We ran DFT-PBEsol on Ba2SiSe2S3 (Cm, monoclinic) and found that its ρ is 4.219 g/cm3, its ⟨dNN⟩ is 2.425 Å, its a-axis length is 8.570 Å, its b lattice parameter is 10.16 Å, its c lattice constant is 6.263 Å and its angle β between the conventional lattice vectors a and c is 126.5 °.
We ran DFT (r2SCAN) on the (001) facet of YZn2Ge2 (Cmcm, orthorhombic) (d_slab = 7.9 Å) and found that its ⟨dNN⟩ is 2.603 Å, its distance between the top and bottom atomic planes of the slab is 6.259 Å and its shortest interatomic distance is 2.439 Å.
When Ag3Au3Cu (Imm2, orthorhombic) is calculated with PET-OMat-S (machine-learned potential), the mean atomic volume is 17.0 Å³ per atom.
When a 2D sheet of Ca2CdI6 (P-31m, trigonal) (1 monolayer) is calculated with HSE06+D3, the calculated energy gap is 3.99 eV.
We ran hybrid DFT (HSE06) on Ag2CdSiS4 (Pmn21, orthorhombic) and found that its a-axis length is 7.696 Å, its b lattice parameter is 7.077 Å and its c lattice constant is 6.613 Å. When Ag2CdSiS4 (Pmn21) is measured, a = 7.957 Å (single crystal, 294 K, single-crystal X-ray diffraction, on the paper's own axes).
When the point defect I_S in stannite Cu2CdSnS4 (on 1 of 16 sublattice sites) is calculated with hybrid DFT (HSE06), the calculated max. energy gap near EF is 0.741 eV and the calculated HOMO-LUMO gap is 0.000 eV. Experiment gives undoped Cu2CdSnS4 (stannite, I-42m) a band gap of 1.24 eV (300 K, direct, average or recommended value).
We ran r²SCAN+D3(BJ) on a neutral Zr-on-Sn antisite (site 1 of 2) in ZrTaSn2S8 (P2/m) (24-atom cell) and found that its mean radial shift ⟨Δr⟩ of the defect's first neighbours (negative if inward) is 0.011 Å and its largest host-atom relaxation distance is 0.014 Å.
When Y2GaSnGe (Cm, monoclinic) is calculated with optPBE-vdW (remark: doubtful: it includes the strain energy of another functional's geometry), the energy relative to the composition-weighted average of Y2GaGe2 and Y2GaSn2 in their Immm forms is 19.29 meV atom⁻¹.
When Nb2Mn2Ni2AlGa (P-4m2) is calculated with PET-OMat-S (machine-learned potential), the mean atomic volume is 13.5 Å³ per atom.
We ran vdW-DF3-opt2 on the point defect Bi_Ge (site 2 of 9) in ordered Sn0.125Ge0.5625Si0.3125 (Cm, monoclinic) (on 1 of 27 sublattice sites) and found that its D(E) averaged from about 0.4 eV below to about 0.4 eV above EF is 0.171 states/eV per atom.
When ordered Mg0.25Zn0.75S0.25Te0.75 (Amm2, orthorhombic) is calculated with DFT (r2SCAN), the Voigt–Reuss–Hill shear modulus is 21.56 GPa, the Young's modulus E in the Hill approximation is 56.43 GPa, the isotropic Poisson ratio (VRH) is 0.309, the longitudinal sound velocity vl (polycrystalline) is 4.013 km/s, the transverse elastic wave velocity in the polycrystal is 2.111 km/s and the ΘD (elastic) is 233.5 K.
When ordered Ge0.75Si0.25 (C2, monoclinic) is calculated with DFT (LDA), the calculated max. energy gap near EF is 0.565 eV and the calculated HOMO-LUMO gap is 0.565 eV.